DFT results

Crystal	Space group	Case	experiment	Method	Remark	Result
orthorhombic Ba4SbS2	Cmcm, No. 63	-	-	PET-OMat-S (machine-learned potential)	-	K0 29 GPa
tetragonal K2TiSnO6	P4mm, No. 99	Mn_Ti defect, on 1 of 4 sublattice sites	-	DFT-LDA	doubtful	N(E) within ~0.4 eV of EF 0.754 states/eV per atom; total spin moment per cell 0.000 Bohr magnetons
Ti2WRh	P4/mmm	-	-	PET-OMat-S (machine-learned potential)	-	shear modulus (VRH average) 71.90 GPa; Young's modulus E in the Hill approximation 191.6 GPa; C11 270.9 GPa; C12 169.6 GPa; C13 130.8 GPa; C33 309.0 GPa
K2NiPbN6O12	Fm-3	Se substituting for N, 1 in 12	-	GGA-PBEsol	-	total spin moment per cell 3 Bohr magnetons; highest spin moment of any atom 1.351 Bohr magnetons
Ni4Bi2Sb2AsP3	P1	-	-	r2SCAN meta-GGA	-	ΔHf -0.14 eV/atom
(100)-oriented orthorhombic CaMg2Ir surface	Cmcm, No. 63	10.6 Å slab	-	v2-sregTM	-	work function 3.45 eV
Ge2TeSe	P4/mmm	-	-	r2SCAN+rVV10	-	mean atomic volume 24.1 Å³/atom
trigonal Pd2AgSn2	P-3m1, No. 164	-	-	PET-OMat-S (machine-learned potential)	-	lowest Γ-point phonon frequency excluding acoustic modes (imaginary reported as negative) 67.97 cm^-1
Hf2RuRh	Fm-3m	-	-	MACE-MPA-0 (machine-learned potential)	-	ΔHf -0.83 eV/atom
tetragonal Zr3Te2	I4/mmm, No. 139	Vac_Te⁰ defect, 25-atom supercell	-	TPSS	-	N(E) within ~0.4 eV of EF 0.796 states/eV per atom
trigonal Ba3ScTi2O9	P-3m1, No. 164	Vac_Ba⁰ defect (site 1 of 2), 30-atom cell, μi = μi(pure element)	-	SOGGA	doubtful: it includes the strain energy of another functional's geometry	E_form 10.02 eV
monoclinic Ru2AgNi3	Pm, No. 6	-	-	GGA-PBEsol	-	N(E) within ~0.4 eV of EF 1.576 states/eV per atom; spin polarisation in the vicinity of the Fermi level -2.29 %; highest spin moment of any atom 0.427 Bohr magnetons
tetragonal FePd2Au	P4/mmm, No. 123	Ru_Fe defect, on 1 of 8 sublattice sites	-	GGA-PBEsol	-	a-axis lattice constant 2.770 Å; c 7.597 Å; average of the 12 shortest interatomic distances from the doping site 2.662 Å; relative change in volume per atom 0.467 %
monoclinic CuAgNb2O6	P2_1, No. 4	-	-	optB86b-vdW	-	computed band gap 0.69 eV
orthorhombic Ba2Au3Si	Pmm2, No. 25	O_i⁰ defect, 24-atom cell, μi = μi(pure element)	-	MACE-MPA-0 (machine-learned potential)	-	E_form -3.80 eV
trigonal Hf2VCN2	P3m1, No. 156	-	-	HSE06 hybrid DFT	-	N(E) within ~0.4 eV of EF 0.292 states/eV per atom
WZ indium arsenide	-	-	InAs (wurtzite, P63mc): band gap 0.44 eV (nanostructure, 300 K, polarized photocurrent spectroscopy)	HISS	-	computed largest Eg near the Fermi energy 0.811 eV; computed E_LUMO − E_HOMO 0.811 eV
monoclinic Ni3PdAu3In2	Cm, No. 8	-	-	HSEsol	-	N(E) within ~0.4 eV of EF 0.325 states/eV per atom; energy of mixing ΔE_mix (reference states: Pd4Au3In2 and Ni4Au3In2, both in space group C2/m) 21.49 meV per atom
cubic manganese aluminum (MnAl)	Pm-3m, No. 221	-	MnAl (τ, P4/mmm): ordered moment 1.94 μB (for Mn)	r2SCAN meta-GGA	-	N(E) within ~0.4 eV of EF 0.511 states/eV per atom; spin polarisation in the vicinity of the Fermi level -38.28 %; highest spin moment of any atom 3.373 Bohr magnetons
trigonal Mg2Cd2S3Se	P3m1, No. 156	Cl_S defect (site 2 of 3), on 1 of 12 sublattice sites	-	LAK	doubtful: it includes the strain energy of another functional's geometry	energy of substitution 1.42 eV
K2Po	Fm-3m	(111) surface, 14.3 Å film	-	r2SCAN+D4	-	ionization energy 3.64 eV
(010)-oriented monoclinic Be2ZnTe3 surface	Cc, No. 9	18.3 Å slab	-	PBEsol+D3(BJ)	doubtful: it includes the strain energy of another functional's geometry	surface energy γ 0.70 J/m2
(100)-oriented tetragonal LaRhNiSi2 surface	P4/nmm, No. 129	8.2 Å slab	-	r2SCAN meta-GGA	-	N(E) within ~0.2 eV of EF 0.649 states/eV per atom
Co2NiCu3	P3m1	(11-20) surface, 6.2 Å film	-	GGA-PBEsol	-	work function 4.59 eV